- elpasolite BiCl$_6$Cs$_2$Na: optB88-vdW a 10.829 Å [experimental value: a = 10.843 Å (298 K, diffraction)]
- Cs$_2$O$_{12}$TeW$_3$ (P6$_3$): PBEsol (remark: of the electrons alone, at long wavelengths) RI 2.14, birefringence δ 0.164